Simulation summary

r2SCAN+U predicts that NaMnFeO3 (P3m1) has a largest local moment of 3.98 μB, a saturation magnetisation μ_0M_s of 0.00 T and an energy by which FM order is favored over the best competing order of -100.9 meV per magnetic atom.

DFT-r2SCAN gives Ce2CdSb4 (P-4m2) a largest local moment of 0.94 μB, a saturation magnetisation μ_0M_s of 0.00 T, an abs(P(EF)) of 0.0 % and an energy by which FM order is favored over the best competing order of -7 meV per magnetic atom.

DFT-r2SCAN predicts that Hg3AsS4F (P63mc) has a D_calc of 6.17 g/cm³, a formation energy ΔEcp relative to the most competing phases of 89 meV atom⁻¹ and a cohesive energy of 2.32 eV per atom.

DFT-HSE06 gives ThInF₇ (Pmmm) a total magnetic moment per atom of 0.00 μB per atom.

r2SCAN+rVV10 predicts that Rb₂Sb₄S₇ (P2₁/c) has a theoretical smallest valence-to-conduction band separation at the same k-point of 1.52 eV.

As measured, Sb2O5 (cubic) has a formation enthalpy of -234.4 kcal/mol (298 K). DFT-r2SCAN predicts that Sb2O5 (C2/c) has an E_f of -1.30 eV per atom.

DFT-r2SCAN gives tungsten monophosphide (P6̄m2) (ISPIN = 1) a bulk modulus B0 of 255 GPa.

DFT-PBE predicts that Pd₅SmGe (P4/mmm) (remark: 4f moments left out) has a total magnetic moment per atom of 0.00 μB per atom.

r2SCAN+rVV10 gives potassium gallium disulfide (I4̄2d) an average volume per atom of 24.5 Å³ per atom.

Experimentally, NbRh (P4/mmm) has a volume of 15.38 Å³/atom (diffraction). DFT-r2SCAN predicts that NbRh (Pmma) has an average volume per atom of 15.6 Å³ per atom.

DFT-r2SCAN gives LiSiBO4 (R3) a total magnetic moment per atom of 0.00 μB per atom.

an optimally tuned hybrid (PBE-based, with a spin-orbit correction) predicts that anti-CdCl2-type Cs2O (R-3m) has a theoretical difference between the minimum direct gap and the fundamental gap with the optimally tuned hybrid functional of 0.62 eV.

DFT-r2SCAN gives Pt₃Sb₂Se₂ (C2/m) a total magnetic moment per atom of 0.00 μB per atom.

DFT-r2SCAN predicts that Os₄EuSrP₄ (P4/mmm) has an average volume per atom of 18.2 Å³ per atom.

DFT-r2SCAN predicts that SnMn₂Se₄ (Cmmm) has an average volume per atom of 23.1 Å³ per atom.

r2SCAN+D4 predicts that S₂I₆O₇Cl₄ (P1) has an average volume per atom of 27.8 Å³ per atom.